La3TiO4Cl5 (Pnma), -2% biaxial strain in the (100) plane; r²SCAN; calculated lowest direct band-gap energy E_dir: 3.980 eV
triclinic Bi2SO5 (P1, triclinic); LC-ωPBE; calculated lowest direct band-gap energy E_dir: 8.778 eV
BeSe2 (Pa-3), at 2 GPa; PBEsol+D3; calculated lowest direct band-gap energy E_dir: 0.407 eV
LiCdBr3 (C2/m); ωB97X; calculated lowest direct band-gap energy E_dir: 8.681 eV
monoclinic C7H4BrNS (P2_1, monoclinic), under an applied pressure of 1.5 GPa; HSE06+D3; calculated lowest direct band-gap energy E_dir: 3.247 eV; direction-averaged hole mass mh (harmonic mean): 2.757 m0
orthorhombic CFC-12 (CCl2F2) (Fdd2, orthorhombic), under an applied pressure of 2 GPa; HSE06+D3; calculated lowest direct band-gap energy E_dir: 7.533 eV
rhombohedral LiYbSe2 (R-3m, rhombohedral), in the LiYbS2 lattice; HSE06 (remark: 4f levels left out); calculated lowest direct band-gap energy E_dir: 3.530 eV; direction-averaged hole mass mh (harmonic mean): 0.460 m0
rhombohedral InGa2Al4N7 (R3m, rhombohedral); PBEsol; calculated lowest direct band-gap energy E_dir: 1.302 eV
monoclinic ZrMoWO8 (Cm, monoclinic); GW (G₀W₀@HSE06); calculated lowest direct band-gap energy E_dir: 5.060 eV
trigonal Cs6OSe2 (P-3m1, trigonal); RS-DDH; calculated lowest direct band-gap energy E_dir: 3.393 eV
rhombohedral BiAlO3 (R3c, rhombohedral), +2% biaxial strain parallel to (10-10); vdW-DF2; calculated lowest direct band-gap energy E_dir: 3.194 eV
tetragonal CsTlSe (P4/nmm, tetragonal); M08-HX; calculated lowest direct band-gap energy E_dir: 3.497 eV; median energy of optical transitions: 6.390 eV
tetragonal Ga3B2P2Sb3 (I-4m2, tetragonal); HSE06 (remark: doubtful); calculated lowest direct band-gap energy E_dir: 0.322 eV
SrBi2TiO6 (R3); PBEsol; calculated lowest direct band-gap energy E_dir: 2.872 eV
GeS (Amm2), on the lattice of SnS; HSE06; calculated lowest direct band-gap energy E_dir: 1.024 eV; median energy of optical transitions: 3.922 eV [experimental value: unstrained GeS (Pnma): smallest direct gap = 1.7 eV (single crystal, 20 K, photoreflectance)]
rhombohedral ordered Si0.2Ge0.8 (R-3m, rhombohedral), +2% biaxial strain parallel to (11-20); r²SCAN; calculated lowest direct band-gap energy E_dir: 0.209 eV [experimental value: Si0.2Ge0.8 (hexagonal (lonsdaleite, 2H) random alloy, P63/mmc): band gap = 0.57 eV (nanostructure, 4 K, photoluminescence)]
NO2 (P-1), at 3 GPa; HSE06+D3; calculated lowest direct band-gap energy E_dir: 4.020 eV
orthorhombic SNF3 (Pnma, orthorhombic); HSE06+D3; calculated lowest direct band-gap energy E_dir: 6.394 eV
trigonal W3S2Se2Te2 (P3m1, trigonal); HSE06+D3(BJ); calculated lowest direct band-gap energy E_dir: 0.599 eV
monoclinic Na7Ag5Sb4O16 (P2, monoclinic); DD-RSH-CAM; calculated lowest direct band-gap energy E_dir: 3.663 eV
trigonal BaHfSb2O8 (P-3m1, trigonal); DD-r2SCANH; calculated lowest direct band-gap energy E_dir: 5.682 eV
SiF4 (C2/c), +1% biaxial strain in the (001) plane; vdW-DF-C09; calculated lowest direct band-gap energy E_dir: 7.486 eV
tetragonal Sr2CdH6 (I4/mmm, tetragonal), in the Ba2CdH6 lattice; HSE06; calculated lowest direct band-gap energy E_dir: 3.486 eV
monoclinic Mg2TaN3 (C2/c, monoclinic); mBEEF; calculated lowest direct band-gap energy E_dir: 2.696 eV